Computed values

When a thin (001)-oriented layer of GaAu (thickness ≈ 9 Å) is calculated with r²SCAN (remark: doubtful), the electronic DOS in a window of about ±0.2 eV centered on the Fermi energy is 0.365 states/eV per atom.
When ordered Zr0.5Ti0.5Si (Pmc2_1) is calculated with LDA, the calculated energy gap is 0.00 eV.
We ran SevenNet-l3i5 (machine-learned potential) on the (110) surface of indium antimonide (InSb) (11.4 Å thick film) and found that its specific surface energy is 0.30 J/m².
We ran MEAM (force field) on the (100) surface of CuCo (C2/m) (16.5 Å thick film) and found that its specific surface energy is 1.41 J/m².
When a two-dimensional structure of BiSb3O4Br4 is calculated with r²SCAN (remark: doubtful), the ionisation energy is 6.86 eV.
When the (100) surface of CaGa3Si (I4mm) (4.5 Å film) is calculated with PET-OMat-S (machine-learned potential), the specific surface energy is 0.53 J/m².
We ran SevenNet-l3i5+D3(BJ) (machine-learned potential) on Nb3TaLi4O12 (R3) and found that its heat of formation is -2.57 eV/atom.
When the (010) surface of Ge2SiC3 (Cm) (6.4 Å thick film) is calculated with LDA (remark: doubtful: it includes the strain energy of another functional's geometry), the specific surface energy is 1.49 J/m².
When CuTi (P4/mmm) is calculated with LDA, the heat of formation is -0.08 eV/atom. In the lab, CuTi (P4/nmm) shows a formation enthalpy of -22.25 kJ/mol (calorimetry).
We ran r²SCAN+rVV10 on Hf-site Sc (Sc_Hf) in ZrHfBa2O6 (P4/mmm) (site fraction 1/4) (remark: doubtful: it includes the strain energy of another functional's geometry) and found that its substitution energy E_sub is 2.99 eV.
When the (010) surface of GaIn2PAs2 (Cm) (8.3 Å thick film) is calculated with revTPSS, the ionisation energy is 5.05 eV.
We ran PBEsol on a neutral Si-on-C antisite in Si4C3Ge (P63mc) (32-atom cell) and found that its avg. 1NN radial relaxation around the defect (+ outward, − inward) is 0.258 Å and its largest displacement magnitude among host-lattice atoms is 0.398 Å.
We ran HSE03 on V substituting for Ti in Mg3Ti2O7 (Cmc21) (12.5% V) and found that its calculated occupied-unoccupied gap is 2.676 eV, its M_tot per cell is 1 μ_B and its largest atomic spin magnetic moment is 0.963 μ_B.
When Bi2SeTe2 (R3m) is calculated with rev-vdW-DF2, the atomic volume is 32.6 Å^3/atom.
We ran PBE+D3(BJ) on a sheet of GaSe (P-6m2) (3 layers) and found that its avg. NN distance r_NN is 2.468 Å, its vertical distance between the top and bottom atoms is 20.71 Å and its mean spacing of neighbouring layers is 7.943 Å.
When the (001) surface of TaMo2 (Cmcm) (6.7 Å film) is calculated with PBEsol, the specific surface energy is 3.20 J/m².
When a two-dimensional structure of Cr3InO4Cl4 is calculated with r²SCAN (remark: doubtful), the ionisation energy is 6.36 eV.
We ran PET-OMAD-S (machine-learned potential) on the (11-20) surface of HgZnSeTe (P3m1) (6.5 Å film) and found that its specific surface energy is 0.23 J/m².
We ran PBE on the (11-20) surface of ordered Ta0.5Nb0.5N (P-6m2) (7.4 Å thick film) (remark: doubtful: it includes the strain energy of another functional's geometry) and found that its specific surface energy is 2.58 J/m².
We ran r²SCAN on HgIn2S4 (Fd-3m) and found that its heat of formation is -0.67 eV/atom.
When Ta-site W (W_Ta) in TaTiC2 (R-3m) (site fraction 1/8) is calculated with PBE (remark: doubtful: it includes the strain energy of another functional's geometry), the substitution energy E_sub is 1.55 eV.
When InAlB6N4P4 (Pm) is calculated with PET-MAD-S 1.6+D3(BJ) (machine-learned potential), the heat of formation is -0.20 eV/atom.
We ran PBE on the (100) surface of ordered Hf0.5Ti0.5O2 (P-42_1m) (4.7 Å thick film) and found that its ionisation energy is 7.82 eV.
When Pd-site Pt (Pt_Pd) in Pd2SrGe2 (I4/mmm) (site fraction 1/10) is calculated with r²SCAN, the substitution energy E_sub is -0.26 eV.
When the (11-20) surface of ordered Ga0.5Al0.5N (P3m1) (6.3 Å thick film) is calculated with r²SCAN+D3(BJ) (remark: doubtful: it includes the strain energy of another functional's geometry), the specific surface energy is 2.42 J/m².
When N-site C (C_N) (next to 2 Ge) in LiNaGe2Si2N6 (Cm) (8.33% C-doped) is calculated with PBEsol, the M_tot per cell is 1 μ_B and the largest atomic spin magnetic moment is 0.233 μ_B.
When In-site Cd (Cd_In) in Al3InPAs3 (Cm) (site fraction 1/4) is calculated with PBEsol, the cell parameter a is 8.098 Å, the unit-cell edge length b is 8.050 Å, the cell parameter along the c axis is 7.008 Å, the avg. dopant–NN distance (4 neighbors) is 2.591 Å and the relative variation of the volume per atom is -0.162 %.
When the (311) surface of rhodium metal (Rh) (17.1 Å thick film) is calculated with PBE, the vacuum work function is 4.83 eV. In the lab, Rh (Fm-3m) shows a work function of 4.72 eV (thermionic).
We ran LDA on CuPt (R-3m) and found that its electronic DOS in a window of about ±0.2 eV centered on the Fermi energy is 0.517 states/eV per atom and its average Fermi velocity is 6.390 10⁵ m/s.
We ran PET-OMat-S (machine-learned potential) on ordered Ta0.5Nb0.5C (C2/m) and found that its compression modulus is 297 GPa.
When ordered Ga0.5Al0.5Sb (R3m) is calculated with r²SCAN, the calculated energy gap is 0.84 eV.
When a neutral O vacancy in MgO (Fm-3m) (32-atom cell) is calculated with PBEsol, the avg. 1NN radial relaxation around the defect (+ outward, − inward) is 0.012 Å and the largest displacement magnitude among host-lattice atoms is 0.012 Å.